Calculated properties

Q: What does r2SCAN meta-GGA give for Ru3Ta in Pm-3m, No. 221?
A: The V/N is 14.5 Å^3/atom.

Q: What does r2SCAN meta-GGA give for NiTaB in P-62m, No. 189?
A: The V/N is 10.9 Å^3/atom.

Q: What does r2SCAN meta-GGA give for Zr8Mg in I4/mmm, No. 139?
A: The V/N is 23.2 Å^3/atom.

Task: estimate the r2SCAN+rVV10 result for Sn5BF13 in P21/c, No. 14.
Answer: V/N 16.1 Å^3/atom
When it is measured, the volume is 16.84 Å³/atom (diffraction).

Q: What does r2SCAN+rVV10 give for In4GeBi2Te in I-42m, No. 121?
A: The V/N is 35.1 Å^3/atom.

Q: What does r2SCANh give for ThZn12Si5O24 in P1, No. 1?
A: The V/N is 12.8 Å^3/atom.

Task: estimate the r2SCAN meta-GGA result for CdCu2SiSeS3 in Pmn21, No. 31.
Answer: V/N 19.8 Å^3/atom

Task: estimate the r2SCAN+rVV10 result for InCu3Te4 in P-4m2, No. 115.
Answer: V/N 27.0 Å^3/atom